r2SCAN run on hexagonal CoRhTa in P6_3/mmc, No. 194, ε_biax = -1.5% in the (0001) plane finished: density of states within about 0.2 eV of the Fermi energy = 0.855 states/eV per atom, elastic strain energy = 11.17 meV atom⁻¹, half-trace of the in-plane stress tensor (compression negative) = -9.096 GPa
LDA run on trigonal Ge3Sn in P3m1, No. 156, -1% [11-20] uniaxial strain finished: density of states within about 0.2 eV of the Fermi energy = 0.098 states/eV per atom, elastic strain energy = 0.810 meV atom⁻¹, tension-positive uniaxial stress = -1.003 GPa
LDA+SOC run on MgZrPd2 in P4/mmm finished: density of states within about 0.2 eV of the Fermi energy = 0.747 states/eV per atom, Fermi velocity averaged over the Fermi surface = 4.036 10⁵ m/s
r²SCAN+D4 run on Al2In2N2PAs in Pmm2, +2% biaxial strain in the (100) plane finished: density of states within about 0.2 eV of the Fermi energy = 0.117 states/eV per atom
optPBE-vdW run on tetragonal AgBaIn2Zn in I4mm, No. 107 finished: density of states within about 0.2 eV of the Fermi energy = 0.566 states/eV per atom
r2SCAN run on TiZrCrRu in P4mm finished: density of states within about 0.2 eV of the Fermi energy = 0.785 states/eV per atom, Fermi velocity averaged over the Fermi surface = 3.219 10⁵ m/s, electron spin polarization in an energy window around E_F = -69.90 %, largest single-site spin moment (m_max) = 2.301 Bohr magnetons
r2SCAN run on V2TiSiC4 in P3m1, +2.25% uniaxial strain along [0001] finished: density of states within about 0.2 eV of the Fermi energy = 0.494 states/eV per atom, elastic strain energy = 4.822 meV atom⁻¹, tension-positive uniaxial stress = 5.882 GPa
HSE03 run on BaLaZn2Ga2 in P-3m1 finished: density of states within about 0.2 eV of the Fermi energy = 0.351 states/eV per atom
r²SCAN+D3(BJ) run on face-centered cubic iridium, ε_biax = -0.8% in the (111) plane finished: density of states within about 0.2 eV of the Fermi energy = 0.857 states/eV per atom, Fermi velocity averaged over the Fermi surface = 8.312 10⁵ m/s, free-carrier plasma energy averaged over all directions = 11.04 eV, intraband plasma frequency ω_p (E ∥ ab) = 11.03 eV, bare c-axis plasma frequency ω_p,c = 11.05 eV, ρ × λ (directional average) = 3.680 10⁻¹⁶ Ω m² [measured: Ir (Fm-3m): product of resistivity and mean free path 3.8 10⁻¹⁶ Ω m² (film, 295 K, by Fuchs' model, Fuchs-Sondheimer fit of resistivity against thickness)]
r²SCAN+rVV10 run on Ta2InC in R3m finished: density of states within about 0.2 eV of the Fermi energy = 0.377 states/eV per atom, Fermi velocity averaged over the Fermi surface = 5.276 10⁵ m/s
BEEF-vdW run on Pd2HgCu3 in P4/mmm finished: density of states within about 0.2 eV of the Fermi energy = 0.302 states/eV per atom
r²SCAN+SOC run on tetragonal BaGe2IrPt in I-4m2, No. 119 finished: density of states within about 0.2 eV of the Fermi energy = 0.385 states/eV per atom
WC run on trigonal CuPtSb2 in P-3m1, No. 164, fixed NiCuSb2 cell finished: density of states within about 0.2 eV of the Fermi energy = 0.335 states/eV per atom
HSE03+SOC run on trigonal CaCuLaZn in P3m1, No. 156 finished: density of states within about 0.2 eV of the Fermi energy = 0.778 states/eV per atom
optPBE-vdW run on trigonal Se4Sn3Te2 in P3m1, No. 156 finished: density of states within about 0.2 eV of the Fermi energy = 0.293 states/eV per atom
LDA run on orthorhombic CuNbNi6 in Cmmm, No. 65 finished: density of states within about 0.2 eV of the Fermi energy = 1.055 states/eV per atom